Calculated properties

According to SevenNet-l3i5 (machine-learned potential), RuPd [#123] has a volume per atom of 14.6 A^3/atom.

At the r2SCAN level, ZrSe2 [#225] shows a volume per atom of 23.8 A^3/atom.

At the PBE level, ZrSi3O8 [#115] shows a volume per atom of 10.2 A^3/atom.

According to SevenNet-l3i5 (machine-learned potential), tetragonal BaTiO3 [P4mm] (+1.2% uniaxial strain along [110]) has a volume per atom of 13.5 A^3/atom. Experimentally, unstrained BaTiO3 (P4mm) has a volume of 12.85 Å³/atom (diffraction).

According to PET-MAD-S 1.6 (machine-learned potential), YVCu2Si4 [#99] has a volume per atom of 15.1 A^3/atom.

According to PET-MAD-S 1.6 (machine-learned potential), LiAgF2 [Cm] has a volume per atom of 11.6 A^3/atom.

According to PBE, ZrSiO4 [P-4m2] has a volume per atom of 10.6 A^3/atom. As measured, ZrSiO4 (I41/amd) has a volume of 10.90 Å³/atom (diffraction).

At the MACE-MPA-0+D3(BJ) (machine-learned potential) level, KGaGeO4 [#173] shows a volume per atom of 16.2 A^3/atom.

At the PBE level, In4GaP2Sb3 [#160] (+0.8% strain applied along the [0001] axis) shows a volume per atom of 31.2 A^3/atom.

According to r2SCAN, IrCoGeSi [#4] has a volume per atom of 12.9 A^3/atom.

At the PBEsol level, B2 YZn [Pm-3m] shows a volume per atom of 21.8 A^3/atom. As measured, it has a volume of 22.56 Å³/atom (diffraction).

According to LDA, BaCuCoAs2 [#22] has a volume per atom of 19.2 A^3/atom.

At the PET-OMat-S (machine-learned potential) level, CuAl3 [R-3m] (+1% biaxial strain in the (11-20) plane) shows a volume per atom of 15.2 A^3/atom.

According to rVV10, SnBiSbS4 [#160] has a volume per atom of 25.9 A^3/atom.

According to LDA, Ga2PBr [#156] has a volume per atom of 26.0 A^3/atom.

According to GFN1-xTB (tight binding), 3R-WS2 [#160] ((10-10)-plane biaxial strain: -1%) has a volume per atom of 16.7 A^3/atom. Measurements on unstrained WS2 (R3m) find a volume of 17.74 Å³/atom (diffraction).